Formula  Space group  System  experiment  Method  Remark  Result
MnFe2F8  I-42m  -  -  HSE06  not the ground state  theoretical band gap 3.13 eV
(110) La2ScAg surface  P4mm, tetragonal  10.0 Å thick layer  -  r2SCAN  -  surface energy 0.78 J/m²
(110) SrMg3La2 surface  P4/mmm, tetragonal  8.4 Å thick layer  -  PBEsol  -  work function 3.18 eV
BeZn3Te4  P-43m  Se substituting for Te, 1 in 16  -  r²SCAN+SOC  doubtful: it includes the strain energy of another functional's geometry  substitution energy -0.51 eV
Na2TaBiO6  R3, rhombohedral  lead at the sodium position (site 2 of 2), substituted fraction x = 1/8  -  BLYP  -  substitution energy 0.97 eV
(100) MnP-type rhodium monoarsenide surface  -  5.6 Å thick layer  -  PBEsol  -  density of states within about 0.2 eV of the Fermi level 0.886 states/eV per atom
RbK2SbBr6  R3  Te substituting for Br (site 2 of 2), 1 in 18  -  PBEsol  -  net spin moment of the cell 1 μB; largest spin moment on one atom 0.480 μB
ZnVF5  C2/c, monoclinic  -  -  vdW-DF2  -  largest spin moment on one atom 1.822 μB
Sr5MgZn2  Fmmm, orthorhombic  zirconium at the strontium position (9-fold site), substituted fraction x = 1/20  -  BEEF-vdW  doubtful: it includes the strain energy of another functional's geometry  substitution energy 1.66 eV
LaY2Ni9  R-3m, rhombohedral  -  -  r2SCAN  -  formation energy -0.33 eV per atom
Bi3Te2Se  P-3m1, trigonal  molybdenum at the bismuth position (site 2 of 3), substituted fraction x = 1/18  -  HISS  -  theoretical gap between filled and empty levels 0.019 eV; net spin moment of the cell 3 μB; largest spin moment on one atom 2.536 μB
Hf3Si2  P4/mbm  Y substituting for Hf (6-fold site), 1 in 18  -  PBEsol  -  substitution energy 0.68 eV
calcium monoaluminate  P2_1/m, monoclinic  hydrogen at the oxygen position (site 3 of 4), 12.5% H substitution  -  HSE06  -  lattice constant a 5.603 Å; lattice constant b 3.741 Å; lattice constant c 7.258 Å; mean distance from the doped site to its 2 nearest neighbours 1.953 Å; change in volume per atom 2.509 %
Sr3Mg4La  P4/mmm, tetragonal  -  -  vdW-DF-cx  -  density of states within about 0.4 eV of the Fermi level 0.922 states/eV per atom
β-MgMoO4  C2/m  -  band gap 4.97 eV (single crystal, optical absorption edge)  rVV10  -  theoretical widest gap near the Fermi level 3.903 eV; theoretical gap between filled and empty levels 3.903 eV
CoPt3  Pm-3m  Mg substituting for Pt, 1 in 24  -  HSE06  -  density of states within about 0.4 eV of the Fermi level 0.519 states/eV per atom; spin polarisation near the Fermi level -7.82 %; largest spin moment on one atom 2.498 μB
Ba4Ge2O  P21/m  Al substituting for Ge (site 1 of 2), 1 in 8  -  HSE06  -  substitution energy 1.14 eV
alpha-Ta2C  P-3m1  Au substituting for Ta, 1 in 18  -  HSE06  -  density of states within about 0.4 eV of the Fermi level 0.195 states/eV per atom
CsCl2  P-1  -  -  mTASK  -  theoretical widest gap near the Fermi level 3.258 eV; theoretical gap between filled and empty levels 3.258 eV
Sn4S5  I4/m, tetragonal  -  -  r2SCAN  -  elastic constant C33 107.0 GPa; elastic constant C44 15.56 GPa; Poisson's ratio (Hill average) 0.311; longitudinal speed of sound in a polycrystal 4.098 km/s; transverse speed of sound in a polycrystal 2.145 km/s; elastic Debye temperature 246.0 K
LiSr4Ta3O12  Im-3m, cubic  -  -  HSE06+BSE  -  binding energy of the lowest direct exciton 0.915 eV; energy of the lowest bright exciton 3.874 eV; refractive index at 589 nm with excitons 2.130
Ca2Cr3O8  C2/m, monoclinic  neutral oxygen-site vacancy (site 2 of 3), supercell size: 26 atoms  -  r²SCAN+rVV10  -  spin polarisation near the Fermi level 100 %; net spin moment of the cell 14 μB; largest spin moment on one atom 2.135 μB
Ga7AlTeSe7  P3m1, trigonal  neutral selenium-site vacancy (site 6 of 7), 48-atom supercell, referenced to the pure elements  -  r²SCAN+D4  -  formation energy 3.35 eV
AuZnGe  F-43m, cubic  nickel at the zinc position, substituted fraction x = 1/8  -  r2SCAN  -  density of states within about 0.4 eV of the Fermi level 0.340 states/eV per atom
cooperite (platinous sulfide)  -  tin at the platinum position, substituted fraction x = 1/16  -  BEEF-vdW  -  substitution energy 0.54 eV
MgRhPdZn  F-43m  -  -  PBEsol+DMFT  -  largest lasting moment of a d shell in the paramagnet 0.035 μB; largest instantaneous moment of a d shell 0.909 μB
BaSnS3  Pnma  (001) surface, 7.3 Å film  -  PBEsol  -  surface energy 0.60 J/m²
V  Im-3m  (001) surface, 7.4 Å film  V (Im-3m): work function 4.11 eV (approximate, photoelectric threshold)  r²SCAN+rVV10  doubtful: a missing or small moment may come from starting with too little spin, or none  work function 3.85 eV
BaTiP2S8  P-3, trigonal  -  -  evGW0@PBEsol  -  theoretical widest gap near the Fermi level 2.074 eV; theoretical gap between filled and empty levels 2.074 eV
Co2Pt6Ni  Fmmm, orthorhombic  -  -  PBEsol+DMFT  -  largest lasting moment of a d shell in the paramagnet 1.525 μB; largest instantaneous moment of a d shell 1.898 μB; mass enhancement of the quasiparticles 2.479
ScHf2Al9  P4/mmm, tetragonal  neutral aluminum-site vacancy (site 4 of 4), 24-atom supercell, referenced to the pure elements  -  PET-OMAD-S (machine-learned potential)  -  formation energy 1.40 eV
(100) SrMg2InSn surface  I4mm, tetragonal  7.0 Å thick layer  -  AM05  doubtful: it includes the strain energy of another functional's geometry  surface energy 0.89 J/m²